Crystal & Symmetry & Method & Remark & Result & measured \\
\hline
InGaAlSb3 & P3m1 & DFT-r2SCAN & doubtful: it includes the strain energy of another functional's geometry & formation energy -0.23 eV/atom & - \\
Sr2ZnMoO6 & Fm-3m & DFT (LDA) & - & calculated band gap 2.06 eV & Sr2ZnMoO6 (I4/m): band gap = 2.7 eV (powder, diffuse reflectance) \\